Ti5Ir (space group Cmmm) was studied in PET-OMat-S (machine-learned potential), where its lowest optical phonon at the zone centre (negative if imaginary) equals 61.46 cm⁻¹.

triclinic ordered Ba0.5Sr0.5Al2O4 (space group P1) was studied in MACE-MPA-0 (machine-learned potential), where its volume equals 15 Å³ per atom.

Within HSE06, rhombohedral Al6Si5 (space group R-3c) (under biaxial strain of -1.6% in the (0001) plane) is found to have a lowest optical phonon at the zone centre (negative if imaginary) of 73.05 cm⁻¹.

orthorhombic ZnCa2O3 (space group Cmc21) was studied in PBEsol, where its shear modulus (Hill average) equals 31.74 GPa, its Young's modulus (Hill average) equals 86.07 GPa, its Poisson's ratio (Hill average) equals 0.356, its longitudinal speed of sound in a polycrystal equals 6.191 km/s and its transverse speed of sound in a polycrystal equals 2.928 km/s.

tetragonal ordered MnAlSi0.25Ge0.75 (space group I4mm) was studied in r²SCAN, where its net magnetic moment equals 0.8 μB per atom.

rhombohedral ordered In0.25Ga0.75Te0.5Se0.5 (space group R3m) (under biaxial strain of -0.5% in the (0001) plane) was studied in HSE06+D3(BJ), where its lowest optical phonon at the zone centre (negative if imaginary) equals 23.63 cm⁻¹.

Within HSE06+D3, trigonal H2P2ZrO6 (space group P-3m1) is found to have a theoretical smallest direct gap of 6.170 eV.

trigonal Pb3MgS4 (space group P3m1) was studied in LDA, where its volume equals 29 Å³ per atom.

tetragonal ordered Hf0.5Zr1.5Pd (space group P4mm) (at a pressure of 4 GPa) was studied in HSE06, where its volume equals 19 Å³ per atom.

orthorhombic Bi3Y4Sb (space group Cmmm) was studied in LDA, where its volume equals 29 Å³ per atom.

tetragonal AlAgMg2Se4 (space group I-42m) (under biaxial strain of +1.6% in the (001) plane) was studied in r²SCAN, where its static dielectric constant equals 8.

Within PET-OMAD-S (machine-learned potential), Ta4ZrNbW2Co4 (space group Amm2) is found to have a lowest optical phonon at the zone centre (negative if imaginary) of 86.49 cm⁻¹.

Within HSE06+BSE, triclinic H2InCl5 (space group P1) is found to have a binding energy of the lowest direct exciton of 1.740 eV, an energy of the lowest bright exciton of 3.183 eV and a refractive index at 589 nm with excitons of 1.847.

tetragonal Zn2SiO4 (space group I-42m) was studied in LDA, where its volume equals 12 Å³ per atom. As measured, Zn2SiO4 (R-3) has a volume of 12.42 Å³/atom (diffraction).

Within r²SCAN, rhombohedral Zr2CO (space group R-3m) (+1% [0001] uniaxial strain) is found to have a resistivity at 300 K of 17 μΩ cm.

cyclohexasulfur (S) (at a pressure of 2 GPa) was studied in rVV10, where its lowest optical phonon at the zone centre (negative if imaginary) equals 117.4 cm⁻¹.

Within WC, monoclinic ordered Cd0.25Zn0.75Te (space group Pm) (at the lattice parameters of MgZn3Te4) is found to have a theoretical smallest direct gap of 0.906 eV.

Within r²SCAN, orthorhombic ordered Cd0.6Hg0.4S0.8Te0.2 (space group Imm2) (under biaxial strain of +3% in the (100) plane) is found to have a lattice constant a of 4.417 Å, a lattice constant b of 4.173 Å, a lattice constant c of 30.66 Å, a density of 5.843 g/cm³, a mean distance to the nearest neighbour of 2.609 Å and a shortest distance from Hg to its first shell of neighbours of 2.596 Å.

Within PBEsol+SOC, tetragonal GaPdRh2 (space group I4/mmm) is found to have a density of states within about 0.2 eV of the Fermi level of 1.263 states/eV per atom and a mean Fermi velocity of 2.147 10⁵ m/s.

Within PBEsol, tetragonal SnMoW (space group I4/mmm) is found to have an elastic constant C33 of 266.4 GPa, an elastic constant C44 of 76.53 GPa, a Poisson's ratio (Hill average) of 0.265, a longitudinal speed of sound in a polycrystal of 4.928 km/s, a transverse speed of sound in a polycrystal of 2.787 km/s and an elastic Debye temperature of 349.7 K.

tetragonal ordered Ga0.2Al0.8P (space group I-4) (under biaxial strain of +0.5% in the (110) plane) was studied in r²SCAN, where its static dielectric constant equals 10.

orthorhombic Cr3W2Si (space group Amm2) was studied in LDA, where its density of states within about 0.2 eV of the Fermi level equals 0.694 states/eV per atom.

trigonal Pb6SSeTe4 (space group P3m1) was studied in HLE17 (remark: doubtful), where its mean electron effective mass equals 0.20 electron masses.

orthorhombic ordered Hg0.4Cd0.6S0.4Te0.6 (space group Imm2) was studied in r²SCAN, where its theoretical band gap equals 0.2 eV.

orthorhombic Ir5Nb (space group Cmmm) was studied in r2SCAN+rVV10, where its density of states within about 0.2 eV of the Fermi level equals 0.561 states/eV per atom.

Within evGW@r2SCAN, trigonal Zn3Cd2HgTe6 (space group P3m1) is found to have a theoretical smallest direct gap of 1.379 eV.

Sr5SeS3Te (space group Cm) was studied in RS-DDH, where its theoretical band gap equals 3.5 eV.

Within PBEsol, trigonal Hf4CN3 (space group P-3m1) (at the lattice parameters of Nb4CN3) is found to have a density of states within about 0.2 eV of the Fermi level of 0.269 states/eV per atom.

Within PBEsol, monoclinic Al4NPBi2 (space group Pm) is found to have a density of states within about 0.2 eV of the Fermi level of 0.272 states/eV per atom.

Within PET-OMat-S (machine-learned potential), tetragonal ordered Al0.5In0.5N (space group P-4m2) is found to have a volume of 13 Å³ per atom.

Within HSE06, In2Al3As2Sb3 (space group R3m) (-3% biaxial strain in the (0001) plane) is found to have a lowest optical phonon at the zone centre (negative if imaginary) of 35.30 cm⁻¹.

trigonal GaB2P3 (space group P3m1) was studied in WC, where its theoretical band gap equals 0.0 eV.